orthorhombic SrFeO₂Cl [Cmcm]
functional: r2SCAN+U
volume: 15.8 Å³ per atom

WHBr2 [Cmcm]
functional: r2SCAN+U+rVV10
net moment: 0.00 μB per atom

BaSr2Zn3Si3 [P-6m2]
functional: HSE06
band gap by HSE06: 0.00 eV

trigonal Na₂GeP₂S₆ [P312]
functional: DD-RSH-CAM with spin-orbit coupling
theoretical excess of the least direct gap over the band gap by DD-RSH-CAM: 0.32 eV

LiOH [P1]
functional: r2SCAN+rVV10
density: 1.74 g/cm³
energy above competing phases: 44 meV/atom
cohesive energy: 3.89 eV/atom
measured: LiOH (P4/nmm): cohesive energy 263.68 kcal/mol (single crystal, 0 K); LiOH (tetragonal, P4/nmm): density 1.46 g/cm³ (298 K)

monoclinic BaCO₃ [P2₁/m]
functional: PBE
theoretical least direct gap: 4.23 eV

tetragonal KLiS [P4/nmm]
functional: G₀W₀@r2SCAN
theoretical excess of the least direct gap over the band gap by G0W0, before the exciton: 0.03 eV

monoclinic Cs₄Sb₂S₅ [C2]
functional: r2SCAN
volume: 39.9 Å³ per atom

tetragonal CdGeO₃ [I-4]
functional: r2SCAN
volume: 15.7 Å³ per atom
measured: CdGeO3 (C2/c): volume 12.98 Å³/atom (diffraction)

CaAl2O4 [Cmcm]
functional: r2SCAN
volume: 9.5 Å³ per atom
measured: CaAl2O4 (P21/c): volume 12.76 Å³/atom (diffraction)

sulvanite Cu₃NbTe₄ [P-43m]
functional: r2SCAN+rVV10
density: 6.40 g/cm³
energy above competing phases: -84 meV/atom
cohesive energy: 3.98 eV/atom

Na2Ca2ThO5 [C2/m]
functional: r2SCAN
energy of formation: -2.96 eV per atom

tetragonal Ba₂FeTiO₆ [I4/mmm]
functional: PBE
volume: 13.1 Å³ per atom

colquiriite-type LiSrGaF6 [P-31c]
functional: PBE
energy of formation: -3.17 eV per atom

cubic TlCoCl₃ [Pm-3m]
functional: r2SCAN+U
density: 5.22 g/cm³
energy above competing phases: 27 meV/atom

monoclinic ZnGe₂I₆ [Pm]
functional: r2SCAN+D4
net moment: 0.00 μB per atom

monoclinic LiVP₂O₇ [P2₁]
functional: r2SCAN+U
theoretical band gap: 1.70 eV

tetragonal YTi₂VGe [P4/nmm]
functional: PBE
theoretical band gap: 0.00 eV

rhombohedral KMgScSe₃ [R3m]
functional: r2SCAN+rVV10
energy of formation: -1.72 eV per atom

rhombohedral PbBi₆Te₁₀ [R-3m]
functional: r2SCAN+rVV10
net moment: 0.00 μB per atom

Tl2MgSc4S8 [P2/m]
functional: r2SCAN+rVV10
net moment: 0.00 μB per atom

monoclinic CaMn₂O₄ [P2₁/m]
functional: r2SCAN+U+rVV10
volume: 12.2 Å³ per atom
measured: CaMn2O4 (Pbcm): volume 10.91 Å³/atom (300 K, diffraction)

brownmillerite Ca₂MnGaO₅ [Ima2]
functional: r2SCAN
largest atomic moment: 3.29 μB
magnetisation: 0.42 T
size of the spin polarisation at Fermi level: 100 %
lead of parallel spins over the best other order: 9 meV per magnetic atom

hexagonal LuNi₂Be₃ [P6/mmm]
functional: r2SCAN
bulk modulus: 136 GPa

orthorhombic Lu₄Sc₂Ru₂Al [Immm]
functional: r2SCAN
volume: 22.4 Å³ per atom

orthorhombic Y₃ScO₄Br₄ [Amm2]
functional: HSE06
theoretical band gap: 5.24 eV

Ba2ZnN2 [I4/mmm]
functional: r2SCAN+rVV10
shear modulus: 25 GPa
Young's modulus: 67 GPa

MoCl3 [P-31m]
functional: r2SCAN+U
energy of formation: -1.30 eV per atom
measured: MoCl3 (phase not stated): formation enthalpy -1 eV/atom (298 K)

YAuGe [P-6m2]
functional: r2SCAN
bulk modulus: 101 GPa

Ti2Cd5Al2B2 [P-6m2]
functional: r2SCAN
net moment: 0.00 μB per atom

rhombohedral Ca₄FeO₅ [R-3m]
functional: r2SCAN+U+rVV10
density: 3.84 g/cm³

La2Cu2O5 [P42/m]
functional: r2SCAN
largest atomic moment: 0.56 μB
magnetisation: 0.00 T
lead of parallel spins over the best other order: -31 meV per magnetic atom